Computed values

At the HSE06@PBE level, diamond cubic elemental silicon shows a calculated VBM–CBM gap of 1.15 eV. Experimentally, Si (Fd-3m) has a band gap of 1.12 eV (diamond cubic, 300 K, absorptance spectroscopy with Tauc analysis). At the HSEsol level, the rhombohedral As3P (10-11) surface [#166] (21.7 Å thick layer) shows a calculated VBM–CBM gap of 0.00 eV.